First-principles data

We ran HSE on L11 PtCu in R-3m (at 9 GPa) (remark: without LO-TO splitting) and found that its maximum zone-center phonon frequency (no LO-TO splitting) is 252 cm-1.

We ran PET-MAD-S 1.6 (machine-learned potential) on MoC in Cmcm (lattice parameters set to MoB values) (remark: without LO-TO splitting) and found that its maximum zone-center phonon frequency (no LO-TO splitting) is 581 cm-1.

When In3As2 in R-3m is calculated with HSE (remark: without LO-TO splitting), the maximum zone-center phonon frequency (no LO-TO splitting) is 152 cm-1.

Experiment gives unstrained CoSi (B20 cubic, P213) a highest zone-centre phonon of 423.4 cm⁻¹ (single crystal, 40 K, inelastic neutron scattering). When CoSi in Pnma ((001) in-plane biaxial strain of -1.2%) is calculated with HSE (remark: without LO-TO splitting), the maximum zone-center phonon frequency (no LO-TO splitting) is 464 cm-1.

We ran PET-MAD-S 1.6+D3(BJ) (machine-learned potential) on Na2AgCuTe2 in P-6m2 (remark: without LO-TO splitting) and found that its maximum zone-center phonon frequency (no LO-TO splitting) is 188 cm-1.

When Ge3Ga3Sb3SeS2 in P31m (-2% uniaxial strain along [11-20]) is calculated with MACE-MPA-0+D3(BJ) (machine-learned potential) (remark: without LO-TO splitting), the maximum zone-center phonon frequency (no LO-TO splitting) is 248 cm-1.

In experiments on unstrained SiS2 (bulk chain structure of edge-sharing tetrahedra, Ibam), the highest zone-centre phonon is 630 cm⁻¹ (Raman). When CdI2-type SiS2 in P-3m1 (uniaxial [11-20] strain of +1.5%) is calculated with optB88-vdW (remark: without LO-TO splitting), the maximum zone-center phonon frequency (no LO-TO splitting) is 544 cm-1.

When Re2As3P5 in P1 is calculated with r²SCAN (remark: without LO-TO splitting), the maximum zone-center phonon frequency (no LO-TO splitting) is 481 cm-1.

Experimentally, unstrained TaS2 (2H, P63/mmc) has a highest zone-centre phonon of 400 cm⁻¹ (Raman spectroscopy). When TaS2 in R-3m ([11-20]–[1-100] shear strain: +6.75%) is calculated with HSE06+D3(BJ) (remark: without LO-TO splitting), the maximum zone-center phonon frequency (no LO-TO splitting) is 403 cm-1.

When Li2RaGeSe4 in I-42m (-0.8% biaxial strain in the (001) plane) is calculated with r²SCAN (remark: without LO-TO splitting), the maximum zone-center phonon frequency (no LO-TO splitting) is 298 cm-1.

When BNbO4 in F-43m is calculated with r2SCAN+D3(BJ) (remark: without LO-TO splitting), the maximum zone-center phonon frequency (no LO-TO splitting) is 1139 cm-1.

When Ti2CuAl3 in R-3m (biaxially strained by +2.25% in the (11-20) plane, cell otherwise fixed) is calculated with r²SCAN (remark: without LO-TO splitting), the maximum zone-center phonon frequency (no LO-TO splitting) is 507 cm-1.

We ran r²SCAN on TiNb2Si2C5 in P3m1 (remark: without LO-TO splitting) and found that its maximum zone-center phonon frequency (no LO-TO splitting) is 794 cm-1.

We ran PET-OMat-S (machine-learned potential) on CaLaGa4 in Imm2 (remark: doubtful: it relaxed to a cell whose proportions differ from the given one's by over 8%; without LO-TO splitting) and found that its maximum zone-center phonon frequency (no LO-TO splitting) is 192 cm-1.

We ran GGA-PBEsol on Nb3Pb in Cmcm (remark: without LO-TO splitting) and found that its maximum zone-center phonon frequency (no LO-TO splitting) is 224 cm-1.

When CrSn4 in Im-3m is calculated with r²SCAN (remark: without LO-TO splitting), the maximum zone-center phonon frequency (no LO-TO splitting) is 238 cm-1.

We ran GGA-PBEsol on V3MoSi2 in Fmm2 (remark: without LO-TO splitting) and found that its maximum zone-center phonon frequency (no LO-TO splitting) is 515 cm-1.

We ran HSE06+D3 on TiSe2I2 in C2/m (remark: without LO-TO splitting) and found that its maximum zone-center phonon frequency (no LO-TO splitting) is 357 cm-1.

We ran HSE12 on Ba3Sr3P3ICl2 in Cm (remark: without LO-TO splitting) and found that its maximum zone-center phonon frequency (no LO-TO splitting) is 250 cm-1.

When La3TaO7 in Cmcm (lattice parameters set to Y3TaO7 values) is calculated with r²SCAN (remark: without LO-TO splitting), the maximum zone-center phonon frequency (no LO-TO splitting) is 947 cm-1.

When FeIn2Si in P63/mmc is calculated with GGA-PBEsol (remark: without LO-TO splitting), the maximum zone-center phonon frequency (no LO-TO splitting) is 351 cm-1.

When Ca3GaO in Pm-3m (-0.8% biaxial strain in the (001) plane) is calculated with MACE-MPA-0 (machine-learned potential) (remark: without LO-TO splitting), the maximum zone-center phonon frequency (no LO-TO splitting) is 277 cm-1.

When IrPdCuGa in F-43m (at 2.5 GPa) is calculated with PET-OMat-S (machine-learned potential) (remark: without LO-TO splitting), the maximum zone-center phonon frequency (no LO-TO splitting) is 212 cm-1.

When Ca2Zn2S3Se in Pm is calculated with r²SCAN (remark: without LO-TO splitting), the maximum zone-center phonon frequency (no LO-TO splitting) is 316 cm-1.

We ran PET-MAD-S 1.6 (machine-learned potential) on Hf2TiCN in R3m (remark: without LO-TO splitting) and found that its maximum zone-center phonon frequency (no LO-TO splitting) is 573 cm-1.

When unstrained Sn (beta-Sn, body-centred tetragonal, I41/amd) is measured, the highest zone-centre phonon is 125.1 cm⁻¹ (300 K, Raman scattering). We ran GGA-PBEsol on lonsdaleite-type Sn ((0001) in-plane biaxial strain of -0.5%) (remark: without LO-TO splitting) and found that its maximum zone-center phonon frequency (no LO-TO splitting) is 192 cm-1.

We ran SevenNet-0 (machine-learned potential) on Li2AlRhO4 in P2/m (remark: without LO-TO splitting) and found that its maximum zone-center phonon frequency (no LO-TO splitting) is 542 cm-1.

We ran GGA-PBEsol on Ge2HfN4 in R3m (remark: without LO-TO splitting) and found that its maximum zone-center phonon frequency (no LO-TO splitting) is 867 cm-1.

We ran PET-OMat-S (machine-learned potential) on Zr2AlC in R-3m (remark: without LO-TO splitting) and found that its maximum zone-center phonon frequency (no LO-TO splitting) is 565 cm-1.

We ran MACE-MPA-0 (machine-learned potential) on NbRhGe in F-43m (remark: without LO-TO splitting) and found that its maximum zone-center phonon frequency (no LO-TO splitting) is 215 cm-1.

When Na2AgAsO4 in I-4 is calculated with GGA-PBEsol (remark: without LO-TO splitting), the maximum zone-center phonon frequency (no LO-TO splitting) is 751 cm-1.

We ran r²SCAN on Rh2Co3Ni in C2/m (+2% uniaxial strain along [001], other dimensions held) (remark: without LO-TO splitting) and found that its maximum zone-center phonon frequency (no LO-TO splitting) is 264 cm-1.